With DFT-r2SCAN, we obtain for WCo8 (I4/mmm) an electronic DOS in a window of about ±0.2 eV centered on the Fermi energy of 1.020 states/eV per atom, a spin polarization ratio near the Fermi energy of -32.25 %, a polycrystalline shear modulus in the Voigt-Reuss-Hill approximation of 91.20 GPa, a Hill Young's modulus E_H of 232.1 GPa, a stiffness matrix element C11 of 352.8 GPa and a stiffness matrix element C12 of 50.13 GPa.

Calculations on C5H14ClN3 (P21/c) (under 8 GPa pressure) with PET-OMAD-S+D3(BJ) (machine-learned potential) yield a mean atomic volume of 6.3 Å³ per atom. In experiments on C5H14ClN3 (P21/c) at ambient pressure, the volume is 8.91 Å³/atom (120 K, diffraction).